Calculated properties

formula  space group  functional  cell volume per atom [Å^3/atom]  measured
hexagonal BaIn2O4  No. 182  HSE06  19.4  BaIn2O4 (P21/c): volume = 14.68 Å³/atom (diffraction)